Nb3F7 (No. 64), (010) surface by r2SCAN+rVV10 → ionization potential 4.59 eV
NiAs-type TiSb by the RPA on the bulk modulus (on r2SCAN's orbitals) → random phase approximation (RPA) bulk modulus B 95 GPa
Hf5Re12Os12 (No. 217) by DFT-r2SCAN → enthalpy of formation -0.24 eV atom⁻¹
Mg3Cu2 (No. 12) by DFT (LDA) → ρ 4.10 g cm⁻³, energy relative to the most stable decomposition products 68 meV atom⁻¹, density of states at the Fermi level 0.32 per eV per atom
Zn17Hf18N36 (No. 156) by DFT-r2SCAN → compression modulus 191 GPa
K7Pb4CuI16 (No. 6) by HSEsol → ρ 4.09 g cm⁻³, energy relative to the most stable decomposition products 20 meV atom⁻¹
Ba2Gd2Co6B6Br (No. 38) by DFT-r2SCAN (remark: the magnetic order is undecided) → largest atomic magnetic moment 7.05 μ_B, magnetic polarization J 0.64 T, magnitude of the spin polarisation P at the Fermi energy 4 %, FM stabilisation energy against the most favourable competing order 0.0 meV per magnetic atom
LiVO2(OH)2 (No. 15), (22-3) surface by r2SCAN+rVV10 → γ_surf 0.57 J/m²
Pt2Sc2O7 (No. 227) by TASK → theoretical difference between the minimum direct gap and the fundamental gap with the TASK functional 0.43 eV
CsRbZn8Sb2Te6O32 (No. 2) by a learned potential, on slabs that it relaxed and DFT didn't → weighted surface energy ⟨γ⟩ from the Wulff construction (slabs optimised with an ML potential, not with DFT) 0.95 J/m², area fraction of the dominant facet family in the Wulff shape (MLIP-relaxed slabs, no DFT relaxation) 21 %, equilibrium crystal shape (ECS) flatness (slabs relaxed by ML potential, not DFT) 1.15, equilibrium crystal shape (ECS) elongation from MLFF-relaxed slabs without DFT relaxation 1.35, equilibrium morphology sphericity (slabs optimised by ML potential, not by DFT) 0.91
K2SrCu2Ge2Se6 (No. 5) by the study of doping limits (r2SCAN+rVV10, against HSE06's band edges) → lowest Fermi level attainable by p-type doping, referenced to the VBM 0.82 eV, n-type doping limit below the conduction band minimum 1.00 eV, doping limit (lesser of n-type and p-type) 0.82 eV
BaLaGe2 (No. 59), (001) surface by DFT-r2SCAN → work function 2.06 eV
Na6WN4 (No. 137) by DFT-HSE06 → theoretical energy gap 2.42 eV
ScIrO3 (No. 148), Mg replacing Sc by the study of a defect (r2SCAN, against HSE06's band edges, with one trapped carrier's self-interaction removed) → formation energy of the dopant with the Fermi level at midgap -1.10 eV
Mg4As2Te (R-3m) by HSE06+D3 → cell volume per atom 21.3 A^3/atom
Ba3GeI2 (No. 12) by DFT-HSE06 → theoretical E_g (direct) 0.74 eV
AuVO4 (No. 15), neutral O-site vacancy, O-rich by DFT-r2SCAN → energy of formation 2.04 eV
Fe2Co4Pt9Al (No. 123), (114) surface by DFT-r2SCAN → r2SCAN energy change on adsorption of H2O without dissociation -0.68 eV
Ac2AsP (No. 194) by r2SCAN+rVV10 → magnetic moment 0.00 μB per atom
CaLa2Te4 (No. 166) by G0W0 from r2SCAN (with r2SCAN's spin-orbit coupling added) → theoretical minimum direct band gap (G0W0+SOC) 2.74 eV, theoretical ΔE_g (direct minus fundamental, SOC-corrected G0W0) 0.46 eV
Al2CS (No. 164) by DFT-r2SCAN → theoretical energy gap 2.94 eV
OsB (No. 187) by DFT-r2SCAN → enthalpy of formation -0.27 eV atom⁻¹
Sc3Hf3Hg2PbB8N (No. 157) by DFT-r2SCAN → elongation of the equilibrium crystal shape 1, flatness of the equilibrium crystal habit 7.66, dominant facet family's share of the equilibrium crystal shape (ECS) area 80 %, surface energy weighted by Wulff facet area fractions 0.60 J/m², nanoparticle formation energy (size 5 nm) -0.807 eV atom⁻¹, Wulff crystal sphericity 0.51
Th5Sn3 (P63/mcm) by DFT-r2SCAN → shear modulus of elasticity 38 GPa, Young's modulus E 97 GPa
Ba7EuZr2Ti6O24 (R3m) by DFT-r2SCAN → enthalpy of formation -3.45 eV atom⁻¹
pyrochlore Gd2Ge2O7 by DFT-HSE06 → cell volume per atom 11.3 A^3/atom [measured: Gd2Ge2O7 (P1): volume 13.02 Å³/atom (diffraction)]
Li6Ca3MgP2N8 (No. 6), (100) surface by DFT-r2SCAN (remark: may be polar) → γ_surf 1.19 J/m²
GeTeO4 (No. 11) by DFT-HSE06 → enthalpy of formation -1.28 eV atom⁻¹
Nb2O2F3 (No. 15) by DFT-HSE06 → theoretical E_g (direct) 1.42 eV, theoretical band gap including spin-orbit coupling 1.02 eV
Ti2Ir4CuGa (No. 123) by DFT-r2SCAN → magnetic moment 0.00 μB per atom
Rb2GdScO4 (No. 162) by r2SCAN+U ΔSCF, scaled to measurement → estimated lowest 4f→5d absorption energy of Ce³⁺ 2.00 eV
Si4N5 (No. 12) by DFT-r2SCAN → magnetic moment 0.00 μB per atom